r2SCAN meta-GGA predicts that trigonal KRh3O6 (No. 162) has an atomic volume of 15.5 Å^3/atom.
r2SCAN+rVV10 predicts that trigonal Hf4C3Br2 (No. 164) has an atomic volume of 16.1 Å^3/atom.
DFT (PBE) predicts that trigonal Al4Si4C7 (No. 164) has an atomic volume of 11.1 Å^3/atom.
Experimentally, AlV2O4 (Fd-3m) has a volume of 9.82 Å³/atom (diffraction). DFT (PBE) predicts that cubic AlV2O4 has an atomic volume of 10.1 Å^3/atom.
r2SCAN meta-GGA predicts that trigonal BaZn2Sb2 (No. 164) has an atomic volume of 29.1 Å^3/atom.
r2SCAN meta-GGA gives triclinic PbPt2O4 (No. 2) an atomic volume of 13.3 Å^3/atom.
DFT (PBE) predicts that cubic ErTmAu2 (No. 225) has an atomic volume of 22.6 Å^3/atom.
r2SCAN meta-GGA predicts that orthorhombic AgTcO(PO4) (No. 33) has an atomic volume of 12.5 Å^3/atom.
DFT (PBE) predicts that orthorhombic Sc2TiMnC4 (No. 71) has an atomic volume of 10.7 Å^3/atom.
r2SCAN+rVV10 predicts that tetragonal PdTlPb (No. 127) (no spin) has an atomic volume of 22.5 Å^3/atom.
DFT (PBE) predicts that tetragonal Re2Be (No. 139) has an atomic volume of 12.8 Å^3/atom.
r2SCAN+rVV10 gives tetragonal Cs2CaCl4 (No. 139) an atomic volume of 34.8 Å^3/atom.
r2SCAN+rVV10 predicts that monoclinic Cu2O(SeO4) (No. 12) has an atomic volume of 12.4 Å^3/atom.
r2SCAN meta-GGA predicts that trigonal K3OsTa2O9 (No. 164) has an atomic volume of 12.4 Å^3/atom.
Experimentally, MnSe (F-43m) has a volume of 24.64 Å³/atom (diffraction). HSE06 hybrid DFT gives zinc-blende MnSe (F-43m) an atomic volume of 25.8 Å^3/atom.
r2SCAN meta-GGA gives hexagonal Ti3Mn3BP2 (No. 189) (no spin) an atomic volume of 11.6 Å^3/atom.
r2SCAN meta-GGA predicts that ScVNi2Sn2 (P-4m2) has an atomic volume of 17.5 Å^3/atom.
When V2MoO8 (Cmm2) is measured, the volume is 13.18 Å³/atom (diffraction). r2SCAN meta-GGA gives V2MoO8 (C2/m) an atomic volume of 12.5 Å^3/atom.
Experiment gives SrO (Fm-3m) a volume of 17.18 Å³/atom (diffraction). r2SCAN meta-GGA predicts that rock salt strontium oxide (No. 225) has an atomic volume of 17.2 Å^3/atom.
r2SCAN meta-GGA predicts that ReTcO4 (P2/c) has an atomic volume of 10.3 Å^3/atom.
r2SCAN+U predicts that trigonal LiFeIn2O5 (No. 156) has an atomic volume of 11.5 Å^3/atom.
r2SCAN meta-GGA predicts that Fe2TiAl (Fm-3m) has an atomic volume of 12.4 Å^3/atom.
r2SCAN+U gives rhombohedral Cu3CoO6 (No. 148) an atomic volume of 9.6 Å^3/atom.
DFT (PBE) predicts that YOBr (P4/nmm) has an atomic volume of 23.3 Å^3/atom.